{"formula": "monoclinic P2W", "case": "-2.4% [001] uniaxial strain", "xc": "PBE", "D(E) averaged from about 0.2 eV below to about 0.2 eV above EF [states/eV per atom]": 0.333, "strain energy [meV atom⁻¹]": 7.749, "σ_uniaxial (tensile > 0) [GPa]": -6.611}
{"formula": "Eu2STe", "sg": "P4/mmm", "xc": "PBE", "remark": "doubtful", "D(E) averaged from about 0.2 eV below to about 0.2 eV above EF [states/eV per atom]": 0.671, "spin polarization near EF [%]": 84.44}
{"formula": "Cu2O3Zn", "sg": "Immm", "xc": "PBE", "D(E) averaged from about 0.2 eV below to about 0.2 eV above EF [states/eV per atom]": 0.616}
{"formula": "C5Hf4Ta", "sg": "R-3m", "xc": "revPBE", "D(E) averaged from about 0.2 eV below to about 0.2 eV above EF [states/eV per atom]": 0.208}
{"formula": "CoGeNiSi", "sg": "Pmmm", "case": "at 3 gigapascals", "xc": "PBE", "D(E) averaged from about 0.2 eV below to about 0.2 eV above EF [states/eV per atom]": 0.574, "average vF [10⁵ m/s]": 4.639}
{"formula": "hexagonal CW", "xc": "LDA (VWN)", "D(E) averaged from about 0.2 eV below to about 0.2 eV above EF [states/eV per atom]": 0.151, "average vF [10⁵ m/s]": 5.331}
{"formula": "Ge4Si3Ta", "sg": "P-4m2", "xc": "GFN1-xTB (tight binding)", "D(E) averaged from about 0.2 eV below to about 0.2 eV above EF [states/eV per atom]": 0.881, "shear modulus (VRH average) [GPa]": 11.05, "polycrystalline Young's modulus (Hill) [GPa]": 31.64, "C11 [GPa]": 98.02, "C12 [GPa]": 51.41, "C13 [GPa]": 75.13}
{"formula": "Ni6S2Si", "sg": "I4mm", "xc": "PBEsol", "D(E) averaged from about 0.2 eV below to about 0.2 eV above EF [states/eV per atom]": 0.565}
{"formula": "CuZnSe2", "sg": "R3m", "case": "+2% biaxial strain in the (0001) plane", "xc": "LDA", "D(E) averaged from about 0.2 eV below to about 0.2 eV above EF [states/eV per atom]": 0.526, "average vF [10⁵ m/s]": 4.318}
{"formula": "CuLi2Sb", "sg": "Fm-3m", "xc": "r2SCAN", "D(E) averaged from about 0.2 eV below to about 0.2 eV above EF [states/eV per atom]": 0.303, "average vF [10⁵ m/s]": 6.185}
{"formula": "MoS4Ti", "sg": "P-6m2", "case": "at the lattice parameters of ZrMoS4", "xc": "LDA", "remark": "doubtful", "D(E) averaged from about 0.2 eV below to about 0.2 eV above EF [states/eV per atom]": 0.257}
{"formula": "ordered NbMo0.5W0.5S4", "case": "free-standing 2D crystal", "xc": "GFN1-xTB (tight binding)", "D(E) averaged from about 0.2 eV below to about 0.2 eV above EF [states/eV per atom]": 0.740}
{"formula": "β-Co", "xc": "PBEsol", "D(E) averaged from about 0.2 eV below to about 0.2 eV above EF [states/eV per atom]": 1.121, "average vF [10⁵ m/s]": 3.856, "spin polarization near EF [%]": -73.17, "largest local magnetic moment (spin contribution) [μB]": 1.690, "observed": "Co (cubic close-packed (fcc), nanocrystalline, Fm-3m): ordered moment 1.8 μB (film, 21.6 nm, for Co, 300 K, SQUID magnetometry)"}
{"formula": "TaNi2", "sg": "I4/mmm", "case": "at 15 GPa", "xc": "PBEsol", "D(E) averaged from about 0.2 eV below to about 0.2 eV above EF [states/eV per atom]": 0.438, "average vF [10⁵ m/s]": 4.224}
{"formula": "Co2Ir", "sg": "P-3m1", "xc": "MS2", "remark": "not the ground state", "D(E) averaged from about 0.2 eV below to about 0.2 eV above EF [states/eV per atom]": 1.083, "average vF [10⁵ m/s]": 3.394, "spin polarization near EF [%]": -30.06, "largest local magnetic moment (spin contribution) [μB]": 1.875}
{"formula": "Fe2Ni2Pt", "sg": "Cm", "case": "(001) plane strained biaxially by +3%", "xc": "PBEsol", "D(E) averaged from about 0.2 eV below to about 0.2 eV above EF [states/eV per atom]": 0.952, "spin polarization near EF [%]": -59.35, "largest local magnetic moment (spin contribution) [μB]": 2.706, "strain energy [meV atom⁻¹]": 16.02, "average in-plane stress (σxx + σyy)/2 (tensile > 0) [GPa]": 5.986}
{"formula": "Sn2Pb3Si3", "sg": "Pm", "xc": "PW91", "D(E) averaged from about 0.2 eV below to about 0.2 eV above EF [states/eV per atom]": 0.414}
{"formula": "Sc2La", "sg": "Fd-3m", "xc": "PBE", "D(E) averaged from about 0.2 eV below to about 0.2 eV above EF [states/eV per atom]": 3.681}
{"formula": "F2Fe", "sg": "P42/mnm", "xc": "PBEsol+U", "remark": "not the ground state", "D(E) averaged from about 0.2 eV below to about 0.2 eV above EF [states/eV per atom]": 0.454, "spin polarization near EF [%]": -100, "largest local magnetic moment (spin contribution) [μB]": 3.829, "observed": "ordered moment 4.05 μB (rutile, powder, for Fe, neutron diffraction)"}
{"formula": "Cu3In", "sg": "P-3m1", "case": "at 6 GPa", "xc": "LDA", "remark": "doubtful", "D(E) averaged from about 0.2 eV below to about 0.2 eV above EF [states/eV per atom]": 0.295}
{"formula": "Al2La", "sg": "Fd-3m", "case": "at the lattice parameters of CaAl2", "xc": "PBEsol", "D(E) averaged from about 0.2 eV below to about 0.2 eV above EF [states/eV per atom]": 0.621, "shear modulus (VRH average) [GPa]": 51.80, "polycrystalline Young's modulus (Hill) [GPa]": 128.8, "C11 [GPa]": 163.4, "C12 [GPa]": 43.94, "C44 [GPa]": 47.10, "observed": "unstrained Al2La (Fd-3m): C11 144 GPa"}
{"formula": "CoCuAl", "sg": "Imma", "case": "at 12 GPa", "xc": "PBEsol", "D(E) averaged from about 0.2 eV below to about 0.2 eV above EF [states/eV per atom]": 0.602, "spin polarization near EF [%]": -36.77, "largest local magnetic moment (spin contribution) [μB]": 0.908}
{"formula": "CoW5", "sg": "Cmmm", "xc": "PBE", "D(E) averaged from about 0.2 eV below to about 0.2 eV above EF [states/eV per atom]": 0.871, "spin polarization near EF [%]": -17.23, "largest local magnetic moment (spin contribution) [μB]": 1.294}
{"formula": "MoW2", "sg": "P-3m1", "case": "(0001) plane strained biaxially by +1.5%", "xc": "AM05", "D(E) averaged from about 0.2 eV below to about 0.2 eV above EF [states/eV per atom]": 0.500, "average vF [10⁵ m/s]": 7.677}